B2 IrAl [Pm-3m] | PET-MAD-S 1.6 (machine-learned potential) | formation energy: -1.0 eV/atom [observed: formation enthalpy = -185.5 kJ/mol (powder, direct synthesis calorimetry)]
CGe4Si3 [#8] | LDA (remark: doubtful: it includes the strain energy of another functional's geometry) | formation energy: 0.3 eV/atom
Sn2Si6C7Ge [P3m1] | PBE (remark: doubtful: it includes the strain energy of another functional's geometry) | formation energy: 0.3 eV/atom
SSeW [#164] | LDA (remark: doubtful: it includes the strain energy of another functional's geometry) | formation energy: -0.8 eV/atom
Co3GeSi2Ti3 [#189] | LAK (remark: doubtful: it includes the strain energy of another functional's geometry) | formation energy: -0.5 eV/atom
AlAs8Ga5In2 [#8] | AM05 (remark: doubtful: it includes the strain energy of another functional's geometry) | formation energy: -0.3 eV/atom
Al2GaInO6 [#146] | MACE-MPA-0+D3(BJ) (machine-learned potential) | formation energy: -2.5 eV/atom
CrB-type NiZr | PBEsol | formation energy: -0.5 eV/atom [observed: formation enthalpy = -101 kJ/mol (298 K, direct synthesis calorimetry)]
ordered Sn0.125Si0.875C [#8] | PBEsol+D3(BJ) (remark: doubtful: it includes the strain energy of another functional's geometry) | formation energy: -0.1 eV/atom
Ag2Pd [#71] | AM05 (remark: doubtful: it includes the strain energy of another functional's geometry) | formation energy: 0.0 eV/atom
CHfN2Ti2 [#139] | PET-MAD-S 1.6 (machine-learned potential) | formation energy: -1.7 eV/atom
Hf3Ge2 [P4/mbm] | LDA (remark: doubtful: it includes the strain energy of another functional's geometry) | formation energy: -0.8 eV/atom